* CuPt-ordered InP₀.₅As₀.₅ (R3m): PBE+rVV10L theoretical bandgap energy 0.00 eV
* TiPdAgAl (F-43m): PET-MAD-S 1.6 (machine-learned potential) second-order elastic constant C11 131.8 GPa, second-order elastic constant C12 135.6 GPa, second-order elastic constant C44 61.93 GPa
* Sr2FeO3F (P4/nmm), -0.5% biaxial strain in the (001) plane: DFT (PBE) magnetization M 0.62 Bohr magnetons per atom
* trigonal Be₂CaAs₂ (P-3m1), -1% [0001] uniaxial strain: DFT (PBEsol) (remark: without LO-TO splitting) maximum zone-center phonon frequency (no LO-TO splitting) 475 1/cm
* cubic magnesium monoxide (MgO) (Fm-3m), -0.8% [111] uniaxial strain: DFT (LDA) static dielectric constant 9.2 [experimental value: unstrained MgO (Fm-3m): static permittivity 9.6 (298 K)]
* monoclinic MgSnO₂ (P2₁/m), (001) biaxial strain, ε = -0.5%: PBE+D3(BJ) effective mass of electrons 0.64 m_e
* tetragonal Mn₂Tl₂KF₇ (I4/mmm): PBE+U magnetization M 0.00 Bohr magnetons per atom
* CdSeO3 (Pnma), +2.25% shear strain between [010] and [100]: HSE06@PBE theoretical bandgap energy 4.59 eV
* orthorhombic SnSi₂O₆ (C222), (001) biaxial strain, ε = +0.8%: DFT (PBEsol) strain energy Es 0.560 meV/atom, mean in-plane stress σ∥ (positive = tensile) 0.725 GPa
* rhombohedral AlBiSc₂O₆ (R3), +2.25% shear, axes [11-20] and [0001]: r2SCANh theoretical lowest direct bandgap 3.643 eV
* cubic aluminium antimonide (AlSb) (F-43m), +1% [111] uniaxial strain: hybrid DFT (HSE06) theoretical lowest direct bandgap 2.249 eV [experimental value: unstrained AlSb (F-43m): smallest direct gap 2.3 eV (300 K)]
* La2FeAlO6 (P4/mmm), at 10 GPa: DFT (r2SCAN) (remark: doubtful) maximum site-projected spin moment 2.190 Bohr magnetons
* cadmium difluoride (CdF₂), 2D sheet: DFT (r2SCAN) VBM depth below vacuum 9.14 eV
* hexagonal gallium mononitride, (11-20) biaxial strain, ε = -1.5%: DFT (PBEsol) (remark: without LO-TO splitting) maximum zone-center phonon frequency (no LO-TO splitting) 701 1/cm [experimental value: unstrained GaN (P63mc): highest zone-centre phonon 692 cm⁻¹ (300 K, inelastic x-ray scattering)]
* tetragonal Fe₃C₂ (I4/mmm): DFT (PBE) average volume per atom 9.2 Å^3/atom
* monoclinic ordered SnGe₁.₅Si₀.₅N₄ (Cm), +2.4% [001] uniaxial strain: PW91 effective mass of electrons 0.15 m_e
* hexagonal ScGaLu₂O₆ (P-6m2), +4.5% [1-100] uniaxial strain: r2SCANh theoretical lowest direct bandgap 4.439 eV
* monoclinic CrSbO₂F₂ (C2/c): PBE+U average volume per atom 13.7 Å^3/atom
* monoclinic Mg₃PbSe₂Te₂ (Pm), at the lattice parameters of PbCd₃Se₂Te₂: HSE06@PBE theoretical lowest direct bandgap 2.300 eV
* orthorhombic lithium iron(II) phosphate (LiFePO₄) (Pnma): WC magnetization M 0.57 Bohr magnetons per atom [experimental value: saturation moment per atom 0.6286 μB (orthorhombic olivine, single crystal, in a saturating field, 5 K, pulsed-field magnetization)]
* rhombohedral ordered AlP₀.₅As₀.₅ (R3m), (11-20) biaxial strain, ε = +2.25%: DFT (PBEsol) unit-cell parameter a 3.995 Å, c 19.75 Å, D_calc 2.970 g/cm^3, ⟨dNN⟩ 2.418 Å, minimum first-shell distance around As 2.448 Å, d_max from As to its first coordination shell 2.497 Å
* Li2RhAl (F-43m), +1.2% uniaxial strain along [110]: DFT (PBE) theoretical bandgap energy 0.00 eV
* TaCrS₄, 2D sheet: RPBE (remark: not the ground state) workfunction 5.48 eV
* rhombohedral PbSrCl₄ (R-3m): DFT (LDA) second-order elastic constant C13 41.83 GPa, second-order elastic constant C33 62.31 GPa, second-order elastic constant C44 20.12 GPa, Poisson's ratio (Voigt–Reuss–Hill average) 0.364, polycrystalline P-wave velocity 3.860 km/s, polycrystalline transverse sound velocity 1.786 km/s
* NaNbO2 (P63/mmc): PET-OMat-S (machine-learned potential) bulk modulus K 137 GPa
* monoclinic SnTi₂Pb₃O₉ (Cm), -3% [001] uniaxial strain: DFT (PBE) d_max from Ti to its first coordination shell 1.747 Å, mean ε_trans 0.307 %
* spinel zinc gallium oxide (Fd-3m): DFT (PBEsol) theoretical lowest direct bandgap 2.695 eV
* CdHgSSe (P3m1), +0.8% uniaxial strain along [0001]: MACE-MPA-0 (machine-learned potential) lowest zone-center optical phonon frequency (negative if imaginary) 28.91 1/cm
* orthorhombic GeSi₄C (Imm2), +1% [001] uniaxial strain: DFT (LDA) density of states within about 0.2 eV of the Fermi energy 0.057 states/eV per atom, strain energy Es 0.796 meV/atom, uniaxial stress (tension positive) 1.530 GPa
* rhombohedral Co₃Fe₃Si₂ (R3m), (0001) biaxial strain, ε = +1%: MACE-MPA-0 (machine-learned potential) average volume per atom 11.2 Å^3/atom
* Pd2PSb2Br (P21): DFT (PBEsol) enthalpy of formation -0.35 eV per atom
* Na3LiS4 (P-3m1): vdW-DF-cx effective mass of electrons 0.66 m_e